{"compound": "Ti₄Cr₂CN", "space_group": "P3̄m1", "method": "PW91", "remark": "doubtful: it includes the strain energy of another functional's geometry", "energy of formation [eV per atom]": -0.50}
{"compound": "beta-NaFeO2-type zinc germanium nitride", "system": "+3% biaxial strain parallel to (001)", "method": "PET-OMAD-S (machine-learned potential)", "energy relative to the unstrained cell [meV/atom]": 23.16, "mean in-plane stress, positive in tension [GPa]": 10.37}
{"compound": "NaAlNBr", "space_group": "R3m", "system": "at 3 GPa", "method": "DFT (PBEsol)", "lattice constant a [Å]": 3.739, "lattice constant c [Å]": 20.41, "density [g/cm³]": 2.901, "mean distance to the nearest neighbour [Å]": 2.072, "shortest distance from N to its first shell of neighbours [Å]": 1.686, "longest distance from N to its first shell of neighbours [Å]": 1.686}
{"compound": "ordered Ge₀.₅Sn₀.₅S₀.₅Se₀.₅", "space_group": "Amm2", "system": "at p = 6 GPa", "method": "DFT (r2SCAN)", "lattice constant a [Å]": 3.905, "lattice constant b [Å]": 3.961, "lattice constant c [Å]": 10.87, "density [g/cm³]": 5.972, "mean distance to the nearest neighbour [Å]": 2.529}
{"compound": "fluorite-type cobalt disilicide", "space_group": "Fm3̄m", "method": "DFT (r2SCAN)", "density of states within about 0.2 eV of the Fermi level [states/eV per atom]": 0.320, "mean Fermi velocity [10⁵ m/s]": 7.947}
{"compound": "LaHO₂", "space_group": "P2₁/m", "system": "-4.5% biaxial strain parallel to (001)", "method": "TPSS", "computed smallest direct gap [eV]": 4.430}
{"compound": "rock-salt indium phosphide", "space_group": "Fm3̄m", "lab value": "InP (F-43m): shear modulus 34.3 GPa (isotropic average of measured elastic constants); InP (zincblende, F-43m): Young's modulus 92 GPa (single crystal, 300 K, any direction within (111) plane, derived from measured elastic constants, ultrasound velocity)", "method": "PET-MAD-S 1.6 (machine-learned potential)", "shear modulus (Hill average) [GPa]": 49.52, "Young's modulus (Hill average) [GPa]": 122.7, "elastic constant C11 [GPa]": 158.2, "elastic constant C12 [GPa]": 38.41, "elastic constant C44 [GPa]": 43.60}
{"compound": "platinum monogermanide", "space_group": "F4̄3m", "method": "MACE-MPA-0 (machine-learned potential)", "energy relative to the Pnma structure [meV/atom]": 264.6}